Within DFT-PBEsol, SnPbSi3Ge5 (P1) is found to have a ΔE$_{f}$ of 0.10 eV per atom.
A vanadium-for-yttrium substitution in half-Heusler yttrium platinum antimonide (25% V-doped) was studied in DFT-PBE, where its net spin magnetic moment per cell equals 1.969 μ_B and its largest atomic spin magnetic moment equals 1.955 μ_B.
HgTe$_{2}$Zn (P$\bar{4}$m2, No. 115) was studied in RPBE, where its Voigt–Reuss–Hill shear modulus equals 16.78 GPa, its E$_{VRH}$ equals 43.73 GPa, its mixing energy relative to HgTe and ZnTe in the F$\bar{4}$3m structure equals 8.190 meV per atom, its VRH Poisson's ratio equals 0.303, its longitudinal wave speed c$_{L}$ in a polycrystal equals 3.096 km s⁻¹ and its v$_{t}$ (polycrystal) equals 1.645 km s⁻¹.
Within WC, AlIn$_{3}$P$_{4}$ (P$\bar{4}$3m, No. 215) is found to have a hole effective mass (harmonic mean over directions) of 0.213 m_0 and a mixing energy relative to AlP and InP in the F$\bar{4}$3m structure of 7.961 meV per atom.
Within DFT-PBEsol, NbO$_{4}$Ru (Cmmm, No. 65) is found to have a lattice parameter a of 6.493 Å, a b of 6.593 Å, a unit cell dimension c of 3.092 Å, a theoretical density of 6.472 g/cc, a nearest-neighbor distance averaged over all atoms of 1.997 Å and an average nearest-neighbor distance around Nb (CN = 6) of 2.006 Å.
A sheet of ZrSnSe4 was studied in DFT-PBE, where its computed electronic band gap equals 0.00 eV.
a (100)-oriented HInO$_{2}$ surface (Pmn2$_{1}$, No. 31) (slab thickness = 8.2 Å) was studied in DFT-PBEsol, where its E$_{vac}$ − E$_{CBM}$ equals 4.75 eV.
a (001)-oriented zinc tin antimonide surface (P$\bar{4}$m2, No. 115) (slab thickness = 4.7 Å) was studied in PBE+D3(BJ) (remark: doubtful: it includes the strain energy of another functional's geometry), where its surface energy per unit area equals 0.44 J m⁻².
a (001)-oriented KNa$_{2}$S$_{4}$Sb surface (I$\bar{4}$2m, No. 121) (slab thickness = 11.7 Å) was studied in DFT-r2SCAN, where its E$_{vac}$ − E$_{CBM}$ equals 3.70 eV.
AsGa$_{2}$Sb (P3m1, No. 156) was studied in DFT-PBE, where its lattice parameter a equals 4.221 Å, its unit cell dimension c equals 6.958 Å, its theoretical density equals 5.199 g/cc, its nearest-neighbor distance averaged over all atoms equals 2.546 Å and its minimum interatomic distance equals 2.499 Å.
Within rev-vdW-DF2, a (11$\bar{2}$0)-oriented Co$_{2}$NiSi$_{6}$ surface (P$\bar{3}$m1, No. 164) (slab thickness = 5.7 Å) is found to have a computed electronic band gap of 0.00 eV.
Within HSE06@PBE, the (11$\bar{2}$0) face of α-alane (aluminium hydride) (slab thickness = 11.2 Å) is found to have a computed minimum direct band gap of 3.183 eV. When bulk AlH3 (R-3c) is measured, the optical gap is 3.72 eV (powder, UV-vis diffuse reflectance absorption edge).